First-principles data

Crystal & Space group & Case & Functional & Remark & Result & experiment \\
\hline
NbMo$_2$C$_2$ & R-3m, no. 166 & - & HISS & - & calculated band gap 0.0 eV & - \\
B3N2As & I-4m2 & at 7.5 GPa & HSE06 hybrid DFT & - & calculated band gap 1.7 eV & - \\
Rb$_2$TlInO$_4$ & P2/m, no. 10 & -1% biaxial strain in the (010) plane & r2SCAN meta-GGA & - & longest distance from In to its first shell of neighbours 2.257 Å; strain normal to the (010) plane 0.832 % & - \\
ordered In$_{0.2}$Ga$_{0.8}$Sb & R3m, no. 160 & at 6 GPa & r2SCAN meta-GGA & - & volume 27 Å³ per atom & - \\
Ti$_2$FeIr$_2$PdAl$_2$ & P-4m2, no. 115 & -1% biaxial strain in the (001) plane & r2SCAN meta-GGA & - & lattice constant a 4.173 Å; lattice constant c 6.384 Å; density 10.40 g/cm³; mean distance to the nearest neighbour 2.599 Å; shortest distance from Ti to its first shell of neighbours 2.572 Å; longest distance from Ti to its first shell of neighbours 3.318 Å & - \\
Ru$_3$Ni$_2$Al$_5$ & P4/mmm, no. 123 & - & optB88-vdW & - & density of states within about 0.2 eV of the Fermi level 0.572 states/eV per atom & - \\
SrCo$_2$Ge$_2$ & Fmmm, no. 69 & - & PBEsol+DMFT & - & largest lasting moment of a d shell in the paramagnet 0.151 μB; largest instantaneous moment of a d shell 1.401 μB; mass enhancement of the quasiparticles 1.291 & - \\
BaRhPO$_6$ & P312, no. 149 & - & LDA+SOC & - & net moment 0.0 μB per atom & - \\
RbZnP & P6$_3$/mmc, no. 194 & - & PET-OMat-S+D3(BJ) (machine-learned potential) & without LO-TO splitting & top optical phonon 315 cm⁻¹ & - \\
Ra4AsP3H4 & R3m & - & r2SCAN meta-GGA & - & volume 28 Å³ per atom & - \\
CaCu2As2 & P-3m1 & - & r2SCAN meta-GGA & - & resistivity times mean free path, ρλ (along c) 33.64 10⁻¹⁶ Ω m² & - \\
Ru2Al3 & I4/mmm & -3% biaxial strain in the (110) plane & AM05 & - & volume 13 Å³ per atom & - \\
hexagonal YSi$_2$ & - & +3.6% shear strain between [0001] and [1-100] & r2SCAN meta-GGA & - & density of states within about 0.2 eV of the Fermi level 0.551 states/eV per atom; mean Fermi velocity 7.402 10⁵ m/s; energy relative to the unstrained cell 3.852 meV/atom; shear stress 1.792 GPa & - \\
Sc$_4$AgAl$_3$ & Pmmm, no. 47 & - & rev-vdW-DF2 & - & density of states within about 0.2 eV of the Fermi level 0.710 states/eV per atom & - \\
TaNi$_2$Cu & Pmmm, no. 47 & - & EAM (force field) & doubtful: it relaxed to a cell whose proportions differ from the given one's by over 8% & lowest optical phonon at the zone centre (negative if imaginary) 96.91 cm⁻¹ & - \\
Zr$_2$PSe$_2$ & C2/m, no. 12 & - & HSE06+D3(BJ) & - & density of states within about 0.4 eV of the Fermi level 0.254 states/eV per atom; highest zone-centre vibration of the computed cell 401.9 cm⁻¹ & - \\
InS & R-3m, no. 166 & -3% biaxial strain in the (0001) plane & DFT-LDA & - & volume 24 Å³ per atom & unstrained InS (Pnnm): volume 23.29 Å³/atom (diffraction) \\
LaLuO$_3$ & Pnma, no. 62 & -2% uniaxial strain along [100] & GGA-PBEsol & - & calculated smallest direct gap 4.066 eV & LaLuO3 (Pnma): optical gap 5.6 eV (at an unstated temperature, on a single crystal) \\
MgSi$_2$O$_5$ & Cmcm, no. 63 & - & r2SCAN meta-GGA & - & density 3.513 g/cm³; mean distance to the nearest neighbour 1.731 Å; lattice constant c 9.616 Å; mean distance from the Si site to its 6 nearest neighbours 1.877 Å & - \\
LaNiO$_3$ & Imma, no. 74 & - & r2SCAN meta-GGA & - & lattice constant a 5.381 Å; lattice constant b 7.574 Å; lattice constant c 5.454 Å; density 7.339 g/cm³; mean distance to the nearest neighbour 2.026 Å; mean distance from Ni to its 6 nearest neighbours 1.922 Å & LaNiO3 (rhombohedral, R-3c): density 7.219 g/cm³ \\
HfTaSi & P4/nmm & - & GGA-PBEsol & - & resistivity times mean free path, ρλ (along c) 30.12 10⁻¹⁶ Ω m² & - \\
FePt & Amm2, no. 38 & - & DFT-LDA & doubtful: it includes the strain energy of another functional's geometry & energy of formation 0.0 eV per atom & FePt (P4/mmm): formation enthalpy -45.9 kJ/mol, or -0.238 eV per atom (give or take 0.02) \\
ordered Ge$_{0.25}$Si$_{0.75}$ & Cc, no. 9 & +3% uniaxial strain along [100] & MS-B86bl & - & calculated band gap 0.0 eV & - \\
NbRu2Cu & P4/mmm & - & HISS & - & bulk modulus 269 GPa & - \\